Simulation summary

[r2SCAN+rVV10] cubic Br₁₅CPa₆ (space group Im3̄m): energy of formation = -1.46 eV per atom
[DFT-r2SCAN] monoclinic Ba₃C₄Rh (space group C2/m): energy of formation = -0.22 eV per atom
[DFT-r2SCAN] tetragonal BaIr₂Mg₂ (space group I4/mmm): energy of formation = -0.28 eV per atom
[DFT-r2SCAN] orthorhombic Ga₄Pd₂Y (space group Pnma): energy of formation = -0.71 eV per atom
[DFT-r2SCAN] orthorhombic PdZn₂Zr (space group Pmmn): energy of formation = -0.48 eV per atom
[DFT-r2SCAN] cubic CaEuH₆Re (space group F4̄3m): energy of formation = -0.52 eV per atom
[r2SCAN+rVV10] RbGa2Bi2 (space group I4/mmm): energy of formation = -0.23 eV per atom
[r2SCAN+rVV10] monoclinic C₈H₁₂N₂O₃ (space group P2₁): energy of formation = -0.35 eV per atom
[DFT-r2SCAN] ScZr2NiIr2Al3 (space group Amm2): energy of formation = -0.90 eV per atom
[DFT-r2SCAN] orthorhombic Au₂In₅Sr (space group Immm): energy of formation = -0.43 eV per atom
[r2SCAN+U] monoclinic Am₃O₁₀U₂ (space group C2/m): energy of formation = -3.50 eV per atom
[DFT-r2SCAN] monoclinic HfLi₃Pu₂Se₆ (space group C2/m): energy of formation = -1.66 eV per atom
[DFT-r2SCAN] tetragonal Mg₂Sn₂Sr (space group P4/nmm): energy of formation = -0.50 eV per atom
[DFT-r2SCAN] monoclinic NiPt (space group P2/m): energy of formation = -0.10 eV per atom [expt.: NiPt (P4/mmm): formation enthalpy = -19 kJ/mol, or -0.096 eV/atom (298 K, calorimetry)]
[r2SCAN+U] BaZnWF7 (space group P21/c): energy of formation = -3.07 eV per atom
[DFT-r2SCAN] cubic CrCs₂H₆K (space group Fm3̄m): energy of formation = -0.30 eV per atom
[DFT-r2SCAN] monoclinic CsNaO₈Ru₂ (space group C2/m): energy of formation = -1.18 eV per atom
[DFT-r2SCAN] monoclinic KO₄RbRu (space group P2₁/m): energy of formation = -1.45 eV per atom
[r2SCAN+rVV10] tetragonal AuBrCs₄F₂ (space group I4/mmm): energy of formation = -1.94 eV per atom
[r2SCAN+rVV10] CsCmGeS4 (space group P212121): energy of formation = -1.46 eV per atom
[r2SCAN+rVV10] monoclinic H₂I₃U (space group C2/m): energy of formation = -0.75 eV per atom
[r2SCAN+U+rVV10] trigonal Br₉Cs₃InMn₂ (space group P3̄m1): energy of formation = -1.53 eV per atom
[r2SCAN+rVV10] monoclinic S₂Ta (space group C2/m): energy of formation = -1.19 eV per atom [expt.: S2Ta (P63/mmc): formation enthalpy = -354 kJ/mol, or -1.223 eV/atom (powder, Kubaschewski's thermochemical tables)]
[DFT-r2SCAN] orthorhombic Pt₃Rb₂S₆Zr (space group Fmmm): energy of formation = -1.19 eV per atom
[r2SCAN+U+rVV10] monoclinic Cl₆K₂MnTl₂ (space group C2/m): energy of formation = -1.65 eV per atom
[r2SCAN+rVV10] monoclinic CrSb₂Se₄ (space group C2/m): energy of formation = -0.40 eV per atom
[DFT-r2SCAN] monoclinic Au₂Pd₄Pt₃ (space group C2/m): energy of formation = 0.03 eV per atom
[DFT-r2SCAN] hexagonal Cu₃Mg₂Y (space group P6₃/mmc): energy of formation = -0.13 eV per atom
[r2SCAN+U] orthorhombic Cr₂O₆Pt (space group Pnnm): energy of formation = -1.57 eV per atom
[r2SCAN+U] monoclinic Mn₃O₁₆Te₂Ti₃ (space group Cm): energy of formation = -2.14 eV per atom
[r2SCAN+rVV10] orthorhombic La₂Pa₂Te₇ (space group Imm2): energy of formation = -1.41 eV per atom
[r2SCAN+rVV10] monoclinic AuLiPbSe₂ (space group P2/c): energy of formation = -0.65 eV per atom